Sr5CaCd4 in P4/mmm, -2% biaxial strain in the (001) plane; LDA; theoretical band-gap energy: 0.0 eV
NiRhAl4 in P3m1, trigonal; LDA; theoretical band-gap energy: 0.0 eV
GaBr2I in P63/mmc, hexagonal; M05; theoretical band-gap energy: 3.6 eV
NaYSSe in R3m, +1.5% shear strain between [0001] and [1-100]; DD-r2SCANH; theoretical band-gap energy: 3.4 eV
2H-BaNiO3 in P63/mmc; HSE06; theoretical band-gap energy: 3.3 eV
coesite (SiO2) in C2/c, monoclinic, -1% biaxial strain in the (100) plane; evGW0@r2SCAN; theoretical band-gap energy: 9.3 eV; vs measured: unstrained SiO2 (phase not stated): band gap = 9.0 eV (300 K)
MgAu2CoC in P4/mmm, tetragonal, on the lattice of MgRh2CoC; PBEsol; theoretical band-gap energy: 0.0 eV
Sn2Se3Te in R3m; HISS; theoretical band-gap energy: 0.0 eV
K2SiAsP in Ima2, orthorhombic, -2.4% uniaxial strain along [001], other dimensions held; r2SCAN; theoretical band-gap energy: 1.4 eV
C5H5ClIN in P21/m, -2.25% uniaxial strain along [001], other dimensions held; GW (G0W0@r2SCAN); theoretical band-gap energy: 4.6 eV
Al5B2P2As5 in R3m, +2% biaxial strain in the (0001) plane; HSE06; theoretical band-gap energy: 1.0 eV
ZrPd7 in Fm-3m, cubic, at 3 GPa; r2SCAN; theoretical band-gap energy: 0.0 eV
Y2Sc2InN5 in C2, monoclinic; HSE06; theoretical band-gap energy: 1.9 eV
hexagonal La2O3 in P-3m1, trigonal, +4.5% shear strain between [1-100] and [0001]; r2SCAN; theoretical band-gap energy: 4.2 eV; vs measured: unstrained La2O3 (P-3m1): band gap = 5.4 eV (single crystal, optical absorption edge)
CrNiF6 in R-3; HSE06; theoretical band-gap energy: 2.3 eV
LaAsO4 in I41/amd, tetragonal, -1% biaxial strain in the (001) plane; HSEsol; theoretical band-gap energy: 6.0 eV
NiZn2O4 in Imma, orthorhombic; MS-PBEl; theoretical band-gap energy: 0.0 eV
ZrMoSiC3 in P3m1, trigonal, on the lattice of TiMoSiC3; HSE06; theoretical band-gap energy: 0.0 eV
Mn2CoAl3 in P4/mmm, tetragonal, +3% biaxial strain in the (001) plane; LDA; theoretical band-gap energy: 0.0 eV
Rb2FeSe2 in Ibam, orthorhombic; HSE06 (remark: doubtful: the run may have ended in a false, metastable or unconverged electronic or spin state); theoretical band-gap energy: 0.8 eV
MgPd4O8 in R-3m, +2.4% shear strain between [11-20] and [1-100]; HSE03+SOC (remark: doubtful); theoretical band-gap energy: 0.6 eV
Hf2TiSiC4 in P3m1, trigonal, P3m1 order with 10% unlike pairs; HSE06; theoretical band-gap energy: 1.5 eV
NbV2Si in Ama2, orthorhombic, -0.5% biaxial strain in the (100) plane; HSE06; theoretical band-gap energy: 0.0 eV
Ir2SnB2 in I4/mmm, tetragonal; HSE06; theoretical band-gap energy: 0.0 eV